[GGA-PBEsol] ZnCdAl4O8 (F-43m): computed lowest direct bandgap = 3.199 eV
[r²SCAN] W₅Nb intermetallic (Cmmm, orthorhombic): density ρ = 17.25 g cm⁻³, average nearest-neighbor distance = 2.740 Å, unit-cell edge length a = 3.185 Å, b lattice parameter = 4.508 Å, c lattice constant = 13.57 Å, mean distance between the niobium site and the 8 closest atoms = 2.791 Å
[GGA-PBEsol] MnCoPd₂ intermetallic (Pmmm, orthorhombic), +2.4% (100) biaxial strain: magnetization M = 1.60 μ_B/atom
[GGA-PBEsol] LiAg₇O₄ (lithium silver oxide) (C2/m, monoclinic), +3% (100) biaxial strain: mean atomic volume = 16.6 A^3/atom
[GGA-PBE] Ta2NbN3 (Pmc21), +0.5% biaxial strain in the (100) plane: longest N–neighbour distance in the first coordination sphere = 2.192 Å, ε_zz (z normal to the (100) plane) = -0.221 %
[LDA] In₃Ga₂Al₂P₇ (indium gallium aluminum phosphide) (R3m, rhombohedral), +2.4% (101̄0) biaxial strain: mean atomic volume = 22.6 A^3/atom
[SevenNet-l3i5 (machine-learned potential)] ordered SnCd₀.₅Zn₀.₅O₂ (P4/mmm, tetragonal): ΔH_f = -0.90 eV per atom
[GGA-PBE] HfMoN₂ (hafnium molybdenum nitride) (P3̄m1, trigonal), -3% (0001) biaxial strain: unit-cell edge length a = 2.873 Å, c lattice constant = 5.885 Å, density ρ = 11.94 g cm⁻³, average nearest-neighbor distance = 2.199 Å, minimum distance from N to its nearest neighbors = 2.181 Å, longest N–neighbour distance in the first coordination sphere = 2.254 Å
[PET-OMAD-S (machine-learned potential)] Ru₂N (ruthenium nitride) (I4₁/amd, tetragonal): mean atomic volume = 11.0 A^3/atom
[GFN1-xTB (tight binding)] CuAu-ordered GaP₀.₅As₀.₅ (P4̄m2, tetragonal), +0.5% (001) biaxial strain: elastic strain energy = 0.338 meV/atom, average in-plane stress (σ_xx + σ_yy)/2 (tensile > 0) = 0.465 GPa
[GGA-PBEsol] CoNiSi₄ (cobalt nickel silicide) (R3̄m, rhombohedral), uniaxial strain ε = +1% along [112̄0]: mean atomic volume = 12.7 A^3/atom
[GGA-PBE] TiPt (R-3m): density ρ = 12.64 g cm⁻³, average nearest-neighbor distance = 2.765 Å, unit-cell edge length a = 2.891 Å, c lattice constant = 13.22 Å, d_min(Pt–any atom) = 2.765 Å
[GGA-PBE] SnGe2SiO8 (Pmmm), -0.75% biaxial strain in the (001) plane (remark: without LO-TO splitting): highest Γ-point phonon frequency = 866 cm⁻¹
[LDA] K2TaNbO6 (Fm-3m): mean atomic volume = 12.3 A^3/atom
[GGA-PBE] trirutile Cr₂O₆W, ferromagnetic: electronic density of states near the Fermi level (within about 0.4 eV) = 0.164 states/eV per atom, spin polarization P close to the Fermi level = 66.20 %, maximum local spin moment = 2.299 μB [expt.: Cr2O6W (P42/mnm): ordered moment 2.14 μB (for Cr, 4.2 K)]
[EAM (force field)] Ti₃Fe₅ intermetallic (Im3̄m, cubic), -3% (001) biaxial strain: mean atomic volume = 13.1 A^3/atom
[Stillinger-Weber (force field)] CdZnSSe (Pmm2), -1.6% uniaxial strain along [001]: lowest zone-center optical phonon frequency (negative if imaginary) = 126.3 cm⁻¹
[LDA] ordered In₀.₅Al₀.₅As₀.₅Sb₀.₅ (R3m, rhombohedral): ΔH_f = -0.23 eV per atom
[GGA-PBEsol] tetragonal BaTiO3 (P4mm): computed E_g = 1.77 eV [expt.: band gap 3.2 eV]
[HSE] MgSnO2 (Pm): computed E_g = 2.83 eV
[rev-vdW-DF2] Ge₂Te₅Ti₂ (P3̄m1, trigonal), uniaxial strain ε = +3% along [112̄0]: mean atomic volume = 26.1 A^3/atom
[GGA-PBE] AuCu3-type In₃Y: bulk modulus K = 56 GPa
[PET-OMat-S (machine-learned potential)] La₂FeAlO₆ (lanthanum iron aluminum oxide) (R3̄, rhombohedral): mean atomic volume = 11.5 A^3/atom
[PBE+D3(BJ)] Mg₂CaCl₆ (magnesium calcium chloride) (C2/m, monoclinic): mean atomic volume = 23.8 A^3/atom
[PBE+D3] TlGaTe2, sheet: computed lowest direct bandgap = 0.541 eV
[GGA-PBE] ordered In₀.₅Al₀.₅P₀.₅Sb₀.₅ (P3m1, trigonal), +1% (101̄0) biaxial strain: mean atomic volume = 28.3 A^3/atom
[GGA-PBE] MnFe2Co (Pmmm), -0.75% uniaxial strain along [100]: mean atomic volume = 11.4 A^3/atom
[GGA-PBEsol] diniobium pentoxide (Nb₂O₅) (Pmmn, orthorhombic): computed lowest direct bandgap = 2.896 eV [expt.: Nb2O5 (orthorhombic, Pbam): band gap 3.5 eV]
[PBE0@PBE] GaN, sheet: IP = 6.59 eV
[r²SCAN] LuYAl₂O₆ (lutetium yttrium aluminum oxide) (Imm2, orthorhombic): electron effective mass m* = 0.80 mₑ
[PET-OMat-S+D3(BJ) (machine-learned potential)] VNbO₅ (vanadium niobium oxide) (Pm, monoclinic), +0.8% (001) biaxial strain: mean atomic volume = 12.7 A^3/atom
[HSE06@PBE] Ge4SSe3 (Pm), -2.4% biaxial strain in the (001) plane, other dimensions held: computed lowest direct bandgap = 1.159 eV